Calculated properties

Within HSE06@PBE, HfZr3O8 [Pm] (+2.4% biaxial strain in the (001) plane, other dimensions held) is found to have a computed E_gap of 6.17 eV.

GeSnO2 [P21/m] (on the lattice of CdSnO2) was studied in mBJ, where its computed E_gap equals 1.39 eV.

Within HSE06@PBE, a two-dimensional structure of SnSeS (+3% biaxial strain in its plane) is found to have a computed E_gap of 1.72 eV.

CrTaO4 [Pmn21] (no spin) was studied in r²SCANh, where its computed E_gap equals 0.00 eV. In the lab, CrTaO4 (alloy, P42/mnm) shows a band gap of 2.82 eV (UV-vis diffuse reflectance).

cubic perovskite BaTiO3 was studied in GW (G0W0@PBE), where its computed E_gap equals 3.11 eV. Experimentally, BaTiO3 (Pm-3m) has a band gap of 3.41 eV (thermal gap from high-temperature equilibrium conductivity (above 600 C), conductivity minimum vs PO2).

CdZnSeTe [Pmm2] (+1% biaxial strain in the (001) plane) was studied in HSE06@PBE, where its computed E_gap equals 1.53 eV.

Within GW (G0W0@PBE), BaSr2O3 [P-3m1] (-3% uniaxial strain along [0001]) is found to have a computed E_gap of 4.18 eV.

SnSiO4 [F-43m] was studied in HSE06@PBE, where its computed E_gap equals 4.69 eV.

Within HSE06@PBE, chalcopyrite AgGaSe2 is found to have a computed E_gap of 1.22 eV. In experiments on it, the band gap is 1.81 eV (298 K, direct).

La2ReO5 [I4/m] was studied in HSE06@PBE, where its computed E_gap equals 2.26 eV.

Within DFT-r2SCAN, NiMoP2 [P63/mmc] is found to have a computed E_gap of 0.00 eV.

PbV2O6 [Pnma] (+2.4% shear strain between [001] and [010]) was studied in DFT-PBE, where its computed E_gap equals 1.95 eV. Measurements on unstrained PbV2O6 (Pnma) find a band gap of 2.6 eV.

Y2CdS4 [Fd-3m] (at 1.5 GPa) was studied in DFT (LDA), where its computed E_gap equals 0.83 eV.

Within HSE06@PBE, Ba2SrO3 [P-3m1] is found to have a computed E_gap of 3.98 eV.

Si3C2Ge [Imm2] (-2% biaxial strain in the (001) plane) was studied in DFT-r2SCAN, where its computed E_gap equals 0.00 eV.

Within DFT-PBEsol, Cd5S3Se2 [R3m] is found to have a computed E_gap of 0.64 eV.

Within optB88-vdW, GeBi2S2Te2 [R3m] (remark: doubtful: the gap is so narrow that the bands may be crossed or inverted) is found to have a computed E_gap of 0.13 eV.

zinc-blende SiC (+2% biaxial strain in the (111) plane, other dimensions held) was studied in HSE06@PBE, where its computed E_gap equals 2.17 eV. Measurements on unstrained SiC (3C, F-43m) find a band gap of 2.2 eV (298 K).

Ni2AuInBi [P3m1] was studied in WC, where its computed E_gap equals 0.00 eV.

Within DFT-PBE, HfTi2VO8 [Pmmm] (-1% uniaxial strain along [001]) is found to have a computed E_gap of 0.00 eV.

Within HSEsol, HfZr3Se8 [I-42m] is found to have a computed E_gap of 1.18 eV.

Within PW91, HfTiVN3 [P3m1] is found to have a computed E_gap of 0.00 eV.

Within DFT-PBE, Ti2TaNi3Ge3 [Amm2] is found to have a computed E_gap of 0.00 eV.

Within DFT-PBE, RuCo2NiSi8 [Cmmm] is found to have a computed E_gap of 0.00 eV.

Ca4Mg7Zn [Amm2] (+2% biaxial strain in the (001) plane) was studied in PBE+D3(BJ), where its computed E_gap equals 0.00 eV.

Within rev-vdW-DF2, Ga4SeS3 [P-3m1] (P-3m1 order with 17% unlike pairs) is found to have a computed E_gap of 1.07 eV.

Within GW (G0W0@PBE), HfZrS4 [P-3m1] (-0.8% uniaxial strain along [1-100]) is found to have a computed E_gap of 1.50 eV.

Within WC, RuCuAl [I4mm] is found to have a computed E_gap of 0.00 eV.

AlIn2Ga3As6 [Cm] (+3.6% shear strain between [001] and [010]) was studied in DFT-PBEsol, where its computed E_gap equals 0.00 eV.

Mg3ZnO4 [P3m1] (-1.5% biaxial strain in the (11-20) plane) was studied in PBE0, where its computed E_gap equals 4.67 eV.

PtAuCu2Zn4 [Pmmm] was studied in DFT-PBE, where its computed E_gap equals 0.00 eV.

Mg2AlTaO6 [Fm-3m] was studied in HSE06@PBE, where its computed E_gap equals 3.21 eV.